Calculated properties

BeZn4SeTe4 in No. 44, (100) biaxial strain, ε = +0.5%
functional: r²SCAN+D3(BJ)
calculated smallest direct gap: 1.876 eV

wurtzite zinc monoselenide, -4.5% equibiaxial strain in (10-10), other strain components zero
functional: TASK
calculated smallest direct gap: 3.294 eV
experiment: unstrained ZnSe (wurtzite, P63mc): band gap = 2.83 eV (300 K)

skippenite (Bi2Se2Te) in R-3m, +0.75% biaxial strain in the (0001) plane
functional: SCAN+rVV10
calculated smallest direct gap: 0.638 eV
experiment: unstrained Bi2Se2Te (alloy, R-3m): band gap = 0.25 eV (ARPES at 10-80 K)

LiHfPtIn in No. 216
functional: evGW@r²SCAN
calculated smallest direct gap: 2.390 eV

MgPb2SSe2 in P3m1
functional: GGA-PBEsol
calculated smallest direct gap: 0.540 eV

In3GaAl2N6 in No. 156
functional: HSE06 hybrid DFT
calculated smallest direct gap: 1.560 eV

Y2CN2O2 in No. 194
functional: mBEEF
calculated smallest direct gap: 4.678 eV

zincblende gallium mononitride in No. 216
functional: vdW-DF3-opt2
calculated smallest direct gap: 1.605 eV
experiment: band gap = 3.23 eV (zincblende, direct, modulated photoreflectance)

CdI2-type zirconium(IV) selenide
functional: SCAN
calculated smallest direct gap: 1.341 eV
experiment: smallest direct gap = 1.61 eV

Ba4P2FBr in No. 10
functional: HSE06 hybrid DFT
calculated smallest direct gap: 1.689 eV

Ga2ZnSnN4 in Pm
functional: HSE06 hybrid DFT
calculated smallest direct gap: 1.514 eV

rutile (titanium(IV) oxide)
functional: HISS
calculated smallest direct gap: 4.196 eV
experiment: smallest direct gap = 3.2 eV (rutile)